Calculated properties

| compound | symmetry | case | theory | remark | result | observed |
|---|---|---|---|---|---|---|
| zinc-blende ZnTe(110) slab | - | 10.9 Å film | HSE06@PBE | - | calculated minimum direct energy gap 2.394 eV | bulk ZnTe (cubic, F-43m): band gap = 2.2 eV (298 K) |
| rutile-type SiO2(110) slab | - | 8.9 Å film | HSE06@PBE | - | calculated energy band gap 5.58 eV | bulk SiO2 (P42/mnm): optical gap = 8.75 eV (single crystal, 290 K, optical absorption threshold) |
| ordered Cd0.75Zn0.25S0.25Se0.75 | R3m | neutral Se vacancy, 32-atom cell, from the pure elements | PET-OMat-S (machine-learned potential) | - | ΔEf 2.47 eV | - |
| hexagonal close-packed Y | - | - | DFT-PBEsol | - | DOS within ~0.2 eV of EF 1.943 states/eV per atom | - |
| L12 Ni3Fe(111) slab | Pm-3m | 6.1 Å film | DFT-PBE | - | net spin moment 1.29 μ_B/atom | - |
| CdZnSSe | P3m1 | - | HSE06@PBE | - | calculated energy band gap 2.00 eV | Cd0.5Zn0.5S0.5Se0.5 (wurtzite, P63mc): band gap = 2.43 eV (film, 300 K, optical transmission) |
| MoTe2 | - | substitutional Sb impurity at the Te site in a sheet, 12.5% Sb | DFT-HSE06 | doubtful: the run may have ended in a false, metastable or unconverged electronic or spin state | calculated maximum gap around the Fermi energy 1.266 eV | - |
| zinc-blende HfC(110) slab | - | 8.8 Å film | DFT-r2SCAN | - | calculated minimum direct energy gap 0.540 eV | - |
| Ni2ZnCu | Fm-3m | - | DFT-PBEsol | - | V/N 11.1 Å³/atom | - |
| L21 Ni2MnIn(110) slab | - | 4.2 Å film | DFT-PBEsol | - | vacuum work function 4.50 eV | - |
| ordered Sc0.6In0.2Ga0.2N | Cm | - | PET-OMAD-S (machine-learned potential) | - | bulk modulus K 197 GPa | - |
| Al4SiO8 | C2/m | - | DFT-PBEsol | - | electron effective mass m* 0.40 m_0 | - |
| LiScO2 | I4_1/amd | neutral O vacancy, 32-atom cell | DFT-PBEsol | - | mean radial displacement of the defect's first coordination shell (positive outward) 0.041 Å; maximum atomic displacement in the host lattice 0.104 Å | - |
| rock-salt SnTe | Fm-3m | - | DFT-PBEsol | - | isotropic shear modulus μ (Hill approximation) 31.80 GPa; E_Hill 77.80 GPa; elastic constant C11 139.0 GPa; elastic constant C12 0.75 GPa; elastic constant C44 17.77 GPa | shear modulus = 19.7 GPa (ultrasonic pulse echo), Young's modulus = 51.2 GPa (ultrasonic pulse echo), C11 = 112.5 GPa (298 K), C12 = 2.1 GPa (cubic, 293 K), C44 = 11.72 GPa (298 K) |
| fluorite-type AuIn2 | - | substitutional Si impurity at the In site, 1 in 16 | PET-MAD-S 1.6 (machine-learned potential) | - | substitution energy 0.98 eV | - |
| In2BAlN4(100) slab | I-4 | 4.6 Å film | DFT-PBEsol | - | calculated energy band gap 0.00 eV | - |